How well do first-principles methods describe NbS3-I (P-1)?

Band gap. Experiment gives 1.0 eV (photoconduction edge). Calculations give 1.10 eV with DD-RSH-CAM with spin-orbit coupling, 0.14 eV with vdW-DF3-opt2, 1.09 eV with HSE06, 0.56 eV with r2SCAN, 1.10 eV with HSEsol, 0.34 eV with vdW-DF-cx, 0.47 eV with r²SCAN+rVV10, 0.30 eV with PBEsol, 0.49 eV with r²SCAN+D3(BJ), 1.10 eV with GW (G0W0@r²SCAN), 0.27 eV with vdW-DF2, 0.18 eV with rev-vdW-DF2, 1.09 eV with HSE06, with r²SCAN's spin-orbit correction and 0.27 eV with LDA.

Density. In the lab it is 4.143 g/cm³ (distorted ZrSe3 type). Calculations give 4.08 g/cm³ with HSEsol, 4.09 g/cm³ with r²SCAN+rVV10, 4.126 g/cm³ with rev-vdW-DF2, 4.15 g/cm³ with vdW-DF3-opt2, 4.05 g/cm³ with r²SCAN+D4, 4.124 g/cm³ with HSE06+D3, 3.92 g/cm³ with r2SCAN and 4.128 g/cm³ with r²SCAN+D3(BJ).